LaAl2Si2 (space group P-3m1), (01-13) surface; r2SCAN; surface formation energy 0.9 J m-2
LaAg6Cd5 (space group I41/a); r2SCAN; frequency of the lowest-lying optical mode 30 cm^-1; frequency of the highest optical mode at q = 0 neglecting LO–TO splitting 168 cm^-1; ν(La) for oscillation in unison with its own images 71 cm^-1
Se2S (space group No. 14), temperature: 900, bands: hse06, carriers: electrons, doping: 19; AMSET without the carriers' screening of phonons (r²SCAN's bands fitted to HSE06's, with spin-orbit coupling); polar optical phonon scattering rate of electrons in the pure crystal at 900 K 50.3 per ps
Cu2Y2O5 (space group No. 33); r²SCAN+U; atomic volume 13 Å³ per atom; vs experiment: volume = 13.14 Å³/atom (diffraction)
Nb4C3 (space group No. 166); r2SCAN; magnetic moment 0.0 μ_B/atom
CoSc2RhTe2 (space group P-4m2); r2SCAN; formation energy per atom -1.0 eV/atom
Mg2B2O5 (space group No. 2), temperature: 300; r2SCAN; largest principal value of the r2SCAN BTE lattice thermal conductivity tensor at 300 K 13.17 W m⁻¹ K⁻¹; κ_L (avg., isotopically pure, 300 K, r2SCAN-BTE) 11.13 W m⁻¹ K⁻¹; four-phonon (4ph) share of scattering among the phonons responsible for heat transport at 300 K from the Peierls–Boltzmann equation in r2SCAN 9.0 %; MFP below which phonons contribute 50% of κ_lat at 300 K (r²SCAN, BTE) 32.7 nm; κ_L along a at 300 K (BTE, r2SCAN) 12.14 W m⁻¹ K⁻¹; κ_ph(300 K) parallel to b from the Peierls–Boltzmann equation at the r²SCAN level 10.63 W m⁻¹ K⁻¹
ScGaAl2O6 (space group Pna21); r²SCAN, without spin-orbit coupling, over all directions; electron effective mass m* 0.49 m0
ZnSi2PN5 (space group No. 36); r2SCAN; magnetic moment 0.0 μ_B/atom
Sn4Sb (space group R-3m); r2SCAN; magnetic moment 0.0 μ_B/atom
orthorhombic InS (space group No. 58); HSEsol; atomic volume 24 Å³ per atom; vs experiment: volume = 23.29 Å³/atom (diffraction)
V2Cu2Te3 (space group No. 194); HSE06; calculated smallest direct gap 2.15 eV